LuFe<sub>2</sub>O<sub>4</sub> in R-3m, No. 166 by PBE (remark: in its own antiferromagnetic order) -> total magnetic moment per atom 0.00 Bohr magnetons per atom; vs experiment: saturation moment per atom 0.4143 μB (charge-ordered layered rhombohedral-derived, magnetisation)
NaCrSi<sub>2</sub>O<sub>6</sub> in C2/c, No. 15 by PBE (remark: in its own antiferromagnetic order) -> total magnetic moment per atom 0.00 Bohr magnetons per atom